Simulation summary

[r2SCAN] Mo2N (space group I41/amd): formation enthalpy = -0.32 eV atom⁻¹ [experiment: formation enthalpy = -81.89 kJ/mol (powder, 298 K, combustion calorimetry)]
[r2SCAN] CdAl2SeS3 (space group P1, triclinic), at 600 K: median MFP of heat-carrying phonons = 67 nm, median speed of heat-carrying phonons = 2.6 km s⁻¹, median phonon lifetime (heat-carrying modes) = 24 ps
[r2SCAN+U] Ca3Mn2Si4O14 (space group C2/c, monoclinic): E above hull = 7 meV atom⁻¹, calculated density = 3.46 g/cc
[r2SCAN+rVV10] CsRbCa2Bi2 (space group P4mm), at 300 K: third-order force as a percentage of the second-order force for classical thermal displacements = 21, percentage of the inverse lifetime of heat-carrying phonons due to four-phonon collisions = 16, off-diagonal contribution to lattice thermal conductivity in percent = 3